DFT results

compound & symmetry & system & lab value & method & remark & top zone-centre optical mode [1/cm] \\
\hline
tetragonal TaNbN & P4/nmm & - & - & rev-vdW-DF2 & without LO-TO splitting & 580 \\
orthorhombic Ge₃Pb₃C₂ & Pmm2 & - & - & DFT (PBEsol) & without LO-TO splitting & 664 \\
AgRhS2 & R-3m & - & - & SOGGA & without LO-TO splitting & 409 \\
WPt2Ni2 & C2/m & - & - & DFT (r2SCAN) & without LO-TO splitting & 220 \\
orthorhombic Y₂ZrScP₂ & Immm & +1.6% biaxial (001) strain at constant perpendicular cell length & - & PET-OMAD-S (machine-learned potential) & without LO-TO splitting & 262 \\
orthorhombic Rb₂Li₂TeSe & Imma & uniaxial [001] strain of +1% & - & DFT (PBEsol) & without LO-TO splitting & 341 \\
tetragonal Ba₂Pd & I4/mmm & using the Sr₂Pd cell parameters & - & DFT (PBEsol) & without LO-TO splitting & 116 \\
trigonal SrPtWO₆ & P312 & - & - & DFT (r2SCAN) & without LO-TO splitting & 766 \\
monoclinic HgZn₄SeTe₄ & Cm & -0.75% equibiaxial strain in (001) & - & DFT (PBEsol) & without LO-TO splitting & 210 \\
orthorhombic Ag₂HgSiO₄ & Pmn2₁ & - & - & MACE-MPA-0 (machine-learned potential) & without LO-TO splitting & 787 \\
InGaSSe2 & R3m & - & - & PET-OMat-S+D3(BJ) (machine-learned potential) & without LO-TO splitting & 389 \\
trigonal Ba₂Au & P3̄m1 & applied [112̄0]–[0001] shear of +4.5% & - & DFT (PBEsol) & without LO-TO splitting & 90 \\
hexagonal Ti₄NiGaC₂ & P6̄m2 & - & - & MACE-MPA-0 (machine-learned potential) & without LO-TO splitting & 486 \\
Au4PdSn3 & Pmm2 & - & - & DFT (PBEsol) & without LO-TO splitting & 177 \\
zinc-blende GaAs & F-43m & - & highest zone-centre phonon = 269 cm⁻¹ (far-infrared ellipsometry) & optPBE-vdW & without LO-TO splitting & 249 \\
CaCo2SiSb & I4mm & +2.4% biaxial strain in the (001) plane & - & hybrid DFT (HSE06) & without LO-TO splitting & 359 \\
rutile GeO₂ & P4₂/mnm & uniaxial [110] strain of -1% & unstrained GeO2 (rutile-type, P42/mnm): highest zone-centre phonon = 873 cm⁻¹ (300 K, micro-Raman spectroscopy) & DFT (r2SCAN) & without LO-TO splitting & 867 \\
zinc blende ZnS & - & - & highest zone-centre phonon = 278 cm⁻¹ (at 16 K, by Raman scattering) & PET-MAD-S 1.6 (machine-learned potential) & without LO-TO splitting & 277 \\
orthorhombic Nb₃V₂Cr & Cmmm & - & - & HSEsol & without LO-TO splitting & 288 \\
PtAu2Zn & P4/mmm & - & - & DFT (PBEsol) & without LO-TO splitting & 175 \\
trigonal Al₄P₂AsSb & P3m1 & - & - & DFT (PBEsol) & without LO-TO splitting & 425 \\
hexagonal KLaSe₂ & P6₃/mmc & - & - & DFT-LDA & without LO-TO splitting & 193 \\
monoclinic PbSi₃C₃Sn & Pm & -1% equibiaxial strain in (001) & - & DFT (r2SCAN) & without LO-TO splitting & 883 \\
Rb2AuInBr4 & P2/m & - & - & MACE-MPA-0 (machine-learned potential) & without LO-TO splitting & 218 \\
rhombohedral Hf₂Cr₃Mn & R3̄m & uniaxial [112̄0] strain of +2.4% & - & PET-OMat-S (machine-learned potential) & without LO-TO splitting & 339 \\
NiAs-type NbS & P6₃/mmc & uniaxial ε_[11̄00] = +2%, ε⊥ = 0 & - & MACE-MPA-0 (machine-learned potential) & without LO-TO splitting & 362 \\
tetragonal Cd₃Hg₂SeTe₄ & I4̄m2 & - & - & Stillinger-Weber (force field) & without LO-TO splitting & 203 \\
scheelite LuVO₄ & - & at 5 gigapascals & LuVO4 (I41/a) at ambient pressure: highest zone-centre phonon = 830 cm⁻¹ (Raman) & SevenNet-l3i5 (machine-learned potential) & without LO-TO splitting & 813 \\
triclinic GePb₂Si₂C₄Sn & P1 & uniaxial ε_[001] = +1%, ε⊥ = 0 & - & DFT (r2SCAN) & without LO-TO splitting & 721 \\
rhombohedral Cs₂K₂ZnAs₂ & R3̄m & using the Cs₂K₂ZnSb₂ cell parameters & - & hybrid DFT (HSE06) & without LO-TO splitting & 285 \\
InAlPSb & P2221 & - & - & DFT (r2SCAN) & without LO-TO splitting & 369 \\
hexagonal CaCdSn & P6₃mc & using the SrCdSn cell parameters & - & DFT (r2SCAN) & without LO-TO splitting & 174 \\